Calculated properties

WC predicts that MnCoPtNi [Imma] (-1% biaxial strain parallel to (001)) has a magnetization M of 1.2 Bohr magnetons per atom.
DFT (PBEsol) gives VRh2Sn [I4/mmm] (+0.5% biaxial strain parallel to (001)) a magnetization M of 0.3 Bohr magnetons per atom.
RPBE predicts that bcc Fe has a magnetization M of 2.1 Bohr magnetons per atom. As measured, Fe (Im-3m) has a saturation moment per atom of 2.22 μB (ground state).
DFT (PBE) gives Li4ReO4 [I4/m] a magnetization M of 0.0 Bohr magnetons per atom.
DFT (PBEsol) predicts that VO2 [P4_2/mnm] (lattice parameters set to NbO2 values) has a magnetization M of 0.3 Bohr magnetons per atom.
DFT (LDA) gives CaRu2ZrO6 [R32] (at 5 GPa) a magnetization M of 0.0 Bohr magnetons per atom.
WC gives TlCuAl2O4 [P-6m2] a magnetization M of 0.0 Bohr magnetons per atom.
DFT (PBE) gives W2Fe4ZnSn [R-3m] (opposite spins on successive (10-10) layers) a magnetization M of 0.0 Bohr magnetons per atom.
RPBE gives L10 NiPt (opposite spins on successive (001) layers) (remark: doubtful: the cell isn't fully relaxed) a magnetization M of 0.0 Bohr magnetons per atom. Measurements on Ni0.5Pt0.5 (alloy, Fm-3m) find a saturation moment per atom of 0.22 μB (average moment per atom).
WC gives Mg2Co [P6_222] a magnetization M of 0.3 Bohr magnetons per atom.
PBE+U predicts that Lu2MnPtO6 [P2_1/c] has a magnetization M of 0.0 Bohr magnetons per atom.
DFT (r2SCAN) predicts that CoPtPdZn [Pmm2] has a magnetization M of 0.6 Bohr magnetons per atom.
DFT (r2SCAN) gives Rb4CrPtF12 [R-3m] a magnetization M of 0.1 Bohr magnetons per atom.
DFT (PBE) predicts that CoFe2O4 [Fd-3m] (-3% biaxial strain in the (001) plane) has a magnetization M of 0.7 Bohr magnetons per atom. In experiments on CoFe2O4 (spinel, Fd-3m), the saturation moment per atom is 0.521 μB (single crystal, 10 K, flux-grown bulk crystal, partially inverse spinel).
PBEsol+U predicts that ilmenite-type SnMnO3 [R-3] (pressurized to 7.5 GPa) has a magnetization M of 0.0 Bohr magnetons per atom.
DFT (PBEsol) predicts that tetrataenite (NiFe) has a magnetization M of 1.6 Bohr magnetons per atom. In experiments on Fe0.5Ni0.5 (alloy, Fm-3m), the saturation moment per atom is 1.56 μB (single crystal, 300 K, disordered, volume magnetization).